compound, space group, theory, remark, volume [Å³ per atom], experiment
SnAs4S7, "Cm, No. 8", PET-MAD-S 1.6 (machine-learned potential), doubtful: it relaxed to a cell whose proportions differ from the given one's by over 8%, 25.1, -
Pb3ZnLa5, "P63/mcm, No. 193", r²SCAN, -, 32.4, -
YbLaH2O4, "Pm, No. 6", r²SCAN, -, 11.7, -
NaO, "Immm, No. 71", r2SCAN+rVV10, -, 12.7, NaO (P-62m): volume = 12.40 Å³/atom (diffraction)